* Ge2 N2 O1 (Cmc2_1), (010) slab, 11.7 Å film: DFT-PBE surface energy 1.44 J/m2
* alpha-Ga2O3 (R-3c), (0001) surface, 4.5 Å film: DFT (LDA) ionization energy 6.54 eV
* ordered NiGe0.5Si0.5, thin (100)-oriented layer, about 9 Å thick: DFT-PBEsol work function 4.68 eV
* ordered Sn0.25Ge0.125Si0.625 (Cm), neutral V_Sn center (site 3 of 4), 48-atom cell, from the pure elements: DFT (r2SCAN) (remark: doubtful: it includes the strain energy of another functional's geometry) formation energy 2.88 eV
* Co1 Ni1 O6 Ti2 (R3): DFT-PBEsol lattice constant a 5.017 Å, lattice constant c 13.66 Å, density 5.178 g/cm³, mean distance to the nearest neighbour 1.908 Å, mean distance from Ti to its 6 nearest neighbours 1.984 Å
* Ga1 Sb1 V1 (P3_112): PET-OMat-S (machine-learned potential) volume 17.2 Å³/atom
* matlockite-type SrFCl (P4/nmm): DFT-PBE volume 20.4 Å³/atom; vs measured: volume = 19.74 Å³/atom (diffraction)
* FeCo3 (Pmmm), (110) surface, 8.0 Å film: LDA (VWN) net magnetic moment 1.85 μB/atom
* C1 Ge1 Pb1 Si1 (R3m), (11-20) slab, 7.6 Å film: DFT-PBEsol work function 4.28 eV
* ordered Zr0.5Ti0.5Si (Pmn2_1), (100) slab, 3.7 Å film: DFT (LDA) (remark: doubtful: it includes the strain energy of another functional's geometry) surface energy 2.25 J/m2
* CoCr2O4 (I41/amd), In substituting for Co, 1 in 4: DFT-PBEsol (remark: doubtful: the moment doesn't fit the electron count, so bands are partly filled on this k-mesh) net spin moment of the cell 15.9 μB, largest spin moment on one atom 2.804 μB
* C1 Ge4 Si3 (P3m1): GFN1-xTB (tight binding) density of states within about 0.4 eV of the Fermi level 0.157 states/eV per atom